Calculated properties

[DFT (r2SCAN)] CsAgCdF6 [No. 74]: formation energy = -2.05 eV/atom
[DFT (r2SCAN)] Na2W2O7 [No. 36]: average Na Bader charge = 0.90 e, average W Bader charge = 3.13 e, average O Bader charge = -1.15 e
[DFT (r2SCAN)] PuO2(SO4) [No. 14]: energy above the convex hull = 0.0 meV per atom, cohesive energy per atom = 5.01 eV/atom, calculated density = 4.73 g/cm3, SOC-corrected formation energy = -2.135 eV/atom
[DFT (r2SCAN)] Cu5Ge2Se7 [C2]: bulk modulus K = 70 GPa
[hybrid DFT (HSE06)] Na3V5O14 [No. 157]: calculated band gap = 3.64 eV
[DFT (r2SCAN)] Y3Cu2Al [No. 123]: imaginary part of the dielectric constant due to interband transitions at 3 eV = 11, imaginary part of the dielectric constant due to interband transitions at 5 eV = 7.3
[DFT (r2SCAN)] Sc3Mg2Hf2 [Cmmm]: imaginary part of the dielectric constant due to interband transitions at 3 eV = 13, imaginary part of the dielectric constant due to interband transitions at 5 eV = 6.3
[DFT (r2SCAN)] Li3TbAs2 [No. 164]: formation energy = -1.16 eV/atom
[DFT (r2SCAN)] Sr2ZnAl3 [No. 8]: elastic stiffness C11 = 89.9 GPa, elastic stiffness C12 = 22.7 GPa, elastic stiffness C13 = 17.1 GPa, elastic stiffness C22 = 99.9 GPa, elastic stiffness C23 = 27.3 GPa, elastic stiffness C33 = 87.7 GPa
[DFT (r2SCAN)] Ag2Zn7 [No. 63]: 4d orbital population per Ag atom (occupied states) = 9.9, occupied Ag 4d band centre relative to E_F = -5.56 eV, 3d orbital population per Zn atom (occupied states) = 10, occupied Zn 3d band centre relative to E_F = -7.92 eV
[DFT (r2SCAN)] V6Mn2Al [No. 12]: DOS at E_F = 0.90 per eV per atom
[r²SCAN+U] Ni5SnO4(BO3)2 [Pnma]: V/N = 9.7 Å³ per atom; vs experiment: volume = 9.66 Å³/atom (diffraction)
[DFT (r2SCAN)] YCuGa2 [No. 63]: intensity reflection coefficient at 450 nm = 51 %, intensity reflection coefficient at 550 nm = 59 %, intensity reflection coefficient at 633 nm = 56 %, intensity reflection coefficient at 650 nm = 56 %
[r²SCAN+rVV10] K2P2S6 [No. 71]: average K Bader charge = 0.85 e, average P Bader charge = 1.75 e, average S Bader charge = -0.87 e
[DFT (r2SCAN)] NbRuRhGa [No. 216]: Bader volume averaged over Nb sites = 12.5 Å^3, Bader volume averaged over Ru sites = 17.4 Å^3, Bader volume averaged over Rh sites = 17.0 Å^3, Bader volume averaged over Ga sites = 12.3 Å^3
[r²SCAN shifted to the HSE06 gap] Ba2ScO3F [No. 129]: refractive index at 589 nm (E ⊥ c) = 1.90, n_c(589 nm) = 1.91
[DFT (r2SCAN)] NbCr2P [Cmcm]: ε′(633 nm) = 4.5, imaginary dielectric function ε_2(633 nm) = 25
[DFT (r2SCAN)] Ba2Au2Zn3 [No. 12]: average Ba Bader charge = 1.15 e, average Au Bader charge = -1.11 e, average Zn Bader charge = -0.03 e
[DFT (r2SCAN)] Mg2PtGa8 [P4/mmm]: formation energy = -0.18 eV/atom
[DFT (r2SCAN)] FeRh6Zn [No. 123]: Bader volume averaged over Fe sites = 9.8 Å^3, Bader volume averaged over Rh sites = 14.7 Å^3, Bader volume averaged over Zn sites = 10.3 Å^3
[DFT (r2SCAN)] FeIr3 [No. 123]: magnitude of the Fe spin magnetic moment with spin-orbit coupling = 3.02 μB
[DFT (r2SCAN)] TaV2Ru3 [P4/mmm]: magnitude of the V quadrupole coupling constant = 1.97 MHz, highest zero-field quadrupole resonance frequency of the V nuclei = 0.422 MHz
[r²SCAN+U+rVV10] Ag3Fe2Br8 [No. 12]: first-neighbor distance r(Fe–Br) = 2.41 Å, first-neighbor distance r(Ag–Br) = 2.70 Å
[r²SCAN+U shifted to the HSE06 gap] Li2Fe2NpO6 [No. 12]: calculated absorption edge offset above E_g = 0.06 eV, photon energy hν at the 10 per micron onset of direct absorption = 1.88 eV, direct optical absorption coefficient α at λ = 589 nm = 13 per μm, ideal solar cell efficiency for a 0.5 μm thick absorber with direct absorption only = 25.2 %